Calculated properties

Within r2SCAN+rVV10, C1 Te2 Ti2 (I4/mmm) is found to have a lowest zone-center optical phonon frequency (negative if imaginary) of 98.71 cm⁻¹.

Within PET-OMAD-S (machine-learned potential), Ge8 Si7 Sn1 (P-4m2) is found to have a volume per atom of 22 Å3/atom.

Within DFT (PBE), intermetallic MnCuCd2 (P4/mmm) (-2.4% biaxial strain in the (001) plane) (remark: doubtful) is found to have a strain energy of 1.316 meV/atom.

the hafnium zirconium nitride Hf3Zr5N8 (P-6m2) (P-6m2 order with 38% unlike pairs) was studied in DFT (r2SCAN), where its density of states N(E) averaged over approximately E_F ± 0.4 eV equals 0.243 states/eV per atom and its relative energy vs. P3m1 ordering equals -0.781 meV/atom.

SrC2N2S2 (C2/c) (-2% biaxial strain in the (001) plane) was studied in PET-OMAD-S (machine-learned potential), where its volume per atom equals 18 Å3/atom. When unstrained SrC2N2S2 (C2/c) is measured, the volume is 19.12 Å³/atom (diffraction).

the indium aluminum nitride InAlN2 (P3m1) was studied in DFT (r2SCAN), where its energy relative to the P-6m2 phase equals -272.7 meV/atom.

Within LAK, the yttrium lutetium oxide YLuO3 (P3m1) (+1.5% biaxial strain in the (0001) plane) is found to have a volume per atom of 14 Å3/atom.

In4Ga2P3As3 (Cm) (+3.6% shear strain between [001] and [010]) was studied in r2SCAN+D3(BJ), where its calculated smallest direct gap equals 0.579 eV.

Within HSE03, WVS3Se (P3m1) (+2% uniaxial strain along [11-20]) is found to have a magnetic moment per atom of 0.2 μ_B/atom.

A two-dimensional crystal of O3 Pb1 Se1 (+1.5% biaxial strain in its plane) was studied in PBE0@PBE, where its IP equals 7.2 eV.

TaV (Cmmm) was studied in DFT (PBEsol), where its volume per atom equals 15 Å3/atom.

intermetallic Fe3Co2Ni (P-3m1) was studied in DFT (PBE), where its volume per atom equals 12 Å3/atom.

Within MACE-MPA-0 (machine-learned potential), L12 PdFe3 (Pm-3m) is found to have a bulk modulus of 139 GPa.

C2 Ge2 Nb1 Si3 (P3m1) (at 4 GPa) was studied in DFT (LDA), where its density of states N(E) averaged over approximately E_F ± 0.4 eV equals 0.369 states/eV per atom.

beta-SnS (+1.2% uniaxial strain along [001]) was studied in HSE06@PBE, where its calculated energy gap equals 0.8 eV. In the lab, unstrained SnS (Pnma) shows a band gap of 1.1 eV.

TaC (P3m1) (at 4 GPa) was studied in DFT (PBEsol), where its cell length a equals 3.384 Å, its lattice parameter c equals 27.23 Å, its mass per unit volume equals 11.87 g/cm³, its mean nearest-neighbor separation equals 2.055 Å, its minimum first-shell distance around C equals 2.041 Å and its first-shell C bond distance (max.) equals 2.077 Å. In the lab, TaC (Fm-3m) at ambient pressure shows a density of 14.48 g/cm³ (theoretical (fully dense)).

GaAlP2 (P3m1) (+2% uniaxial strain along [1-100]) was studied in DFT (PBEsol), where its cell length a equals 3.904 Å, its lattice parameter c equals 6.318 Å, its mass per unit volume equals 3.201 g/cm³, its mean nearest-neighbor separation equals 2.368 Å, its minimum first-shell distance around Ga equals 2.369 Å and its first-shell Ga bond distance (max.) equals 2.385 Å.

Within DFT (PBEsol), the cadmium cobalt oxide CdCoO2 (P-4m2) (remark: not the ground state) is found to have an E_form of -0.8 eV per atom.

Within DFT (LDA), intermetallic Mg2AuAg (Fm-3m) is found to have a volume per atom of 17 Å3/atom.

Within DFT (LDA), the zinc tin nitride ZnSnN2 (P3m1) is found to have a volume per atom of 13 Å3/atom.

Within DFT (PBEsol), HgPbSe2 (P4/mmm) is found to have a volume per atom of 26 Å3/atom.

Within DFT (PBEsol), the zirconium tungsten vanadium carbide ZrWVC3 (P3m1) is found to have a calculated energy gap of 0.0 eV.

Within MACE-MPA-0+D3(BJ) (machine-learned potential), Ge1 O8 Si1 Sn2 (I-4) is found to have a c44 of 36.40 GPa, a Hill-averaged Poisson ratio of 0.373, a longitudinal sound speed in the polycrystalline material of 6.759 km s⁻¹, a shear sound speed (polycrystalline) of 3.045 km s⁻¹ and a Debye temperature from elastic constants of 471.1 K.

Within revTPSS, Ge2 Hf1 O8 Zr1 (I-4) (remark: doubtful: it includes the strain energy of another functional's geometry) is found to have an E_form of -2.6 eV per atom.